Calculations on ZnInGa₂AsS₄ (P1) with r2SCAN+rVV10 yield a modulus of rigidity (G) of 27 GPa and a Young's modulus of elasticity of 68 GPa. Calculations on a (111)-oriented fluorite EuF₂ surface with r²SCAN yield an E_ads of CO (this calculation's functional) of -0.41 eV and a bond length of adsorbed CO of 1.143 angstrom. Calculations on NaLiO (P4/nmm) (gap: HSE06, wavelength: 589, thickness: 500) with r2SCAN with independent particles and HSE06's gap, at 589 nm yield a refractive index n at 589 nm (below the direct band gap) of 1.64 and a birefringence at 589 nm (if below the direct band gap) of 0.030. Calculations on CuNbO₃ (C2/m) with HSE yield a calculated energy band gap of 2.21 eV. Experimentally, it has a band gap of 1.89 eV (powder, diffuse reflectance). With r²SCAN, we obtain for Zr5Tl4C4 (P-3m1) a formation energy per atom of -0.67 eV per atom. With HSEsol, we obtain for Be₆Ga₈AlSi₆B₃N₂₄ (P1) a formation energy per atom of -1.09 eV per atom. With r²SCAN, we obtain for CoGa₃ (P4₂/mnm) a formation energy per atom of -0.19 eV per atom. In experiments on it, the formation enthalpy is -118 kJ/mol (give or take 0.023, by high-temperature direct synthesis calorimetry). With GGA-PBEsol, we obtain for CdSnAs₂ (Pbam) a bulk modulus K of 18 GPa.